First-principles data

Task: estimate the DFT (r2SCAN) result for Mg2SnSe4 (space group No. 227).
Answer: V/N 24.7 A^3/atom

Task: estimate the DFT (r2SCAN) result for Ir3NiSi2 (space group No. 122).
Answer: ρ 13.44 g/cm³, average distance from each atom to its closest neighbor 2.387 Å, a-axis length 5.560 Å and c-axis length 11.06 Å

Q: What does hybrid DFT (HSE06) give for LuZrFeGe2 (space group C2/m) (on the lattice of ScZrFeGe2)?
A: The computed band gap is 0.00 eV.

Q: What does r2SCAN+rVV10 give for MgGeTe2 (space group No. 123)?
A: The ΔHf is -0.51 eV atom⁻¹.

Q: What does DFT (r2SCAN) give for Ga2S2Te (space group No. 71)?
A: The ρ is 4.787 g/cm³, the average distance from each atom to its closest neighbor is 2.449 Å, the a-axis length is 3.579 Å, the lattice constant b is 5.262 Å and the average nearest-neighbor distance at the 6-coordinate Ga site is 2.607 Å.

Q: What does DFT-PBEsol give for TaW6Al (space group No. 166)?
A: The electronic density of states near the Fermi level (within about 0.2 eV) is 0.610 states/eV per atom, the Hill shear modulus is 108.7 GPa, the polycrystalline Young's modulus (Hill) is 288.2 GPa, the single-crystal elastic constant C11 is 442.4 GPa, the single-crystal elastic constant C12 is 208.9 GPa and the single-crystal elastic constant C13 is 179.2 GPa.

Q: What does GAM give for AgInMnTe2 (space group I-4m2)?
A: The magnetic moment is 0.00 Bohr magnetons per atom.

Q: What does PBEsol+D3(BJ) give for C14H8S6 (space group P21/c) (at 2 GPa)?
A: The computed smallest valence-to-conduction band gap at the same k-point is 1.175 eV.

Q: What does LAK give for RuO2 (space group No. 205)?
A: The electronic density of states near the Fermi level (within about 0.4 eV) is 0.511 states/eV per atom.

Q: What does r2SCAN+rVV10 give for IrCo2NiGe4 (space group No. 6)?
A: The computed band gap is 0.00 eV.

Q: What does TASK give for Ca4SbS2Cl (space group No. 139)?
A: The computed band gap is 2.33 eV.

Q: What does DFT-PBEsol give for WNi2Si3 (space group No. 26) (+1.5% (100) biaxial strain, out-of-plane dimension fixed)?
A: The electronic density of states near the Fermi level (within about 0.4 eV) is 0.266 states/eV per atom, the E_strain is 7.146 meV atom⁻¹ and the mean biaxial stress (tension positive) is 5.898 GPa.

Q: What does HLE17 give for Sb2STe2 (space group No. 10) (ε = +2% along [010], all other strain components zero)?
A: The onset energy of strong light absorption (abs. coeff. 10/μm) is 1.116 eV, the reflectance (589 nm) is 61.48 %, the refractive index n (λ = 589 nm) is 5.179, the extinction coefficient k at 589 nm is 3.950, the refractive index n (λ = 193 nm) is 1.133 and the extinction coefficient k at 193 nm is 1.304.

Q: What does DFT-PBEsol give for VInF3 (space group No. 221)?
A: The V/N is 14.2 A^3/atom.

Q: What does DFT-PBEsol give for Ni2In (space group Pnma) (+1.5% uniaxial strain along [001])?
A: The V/N is 13.4 A^3/atom.
As measured, unstrained Ni2In (P63/mmc) has a volume of 12.97 Å³/atom (diffraction).

Task: estimate the optPBE-vdW result for Ge2Si3C7 (space group No. 38).
Answer: ΔHf 0.91 eV atom⁻¹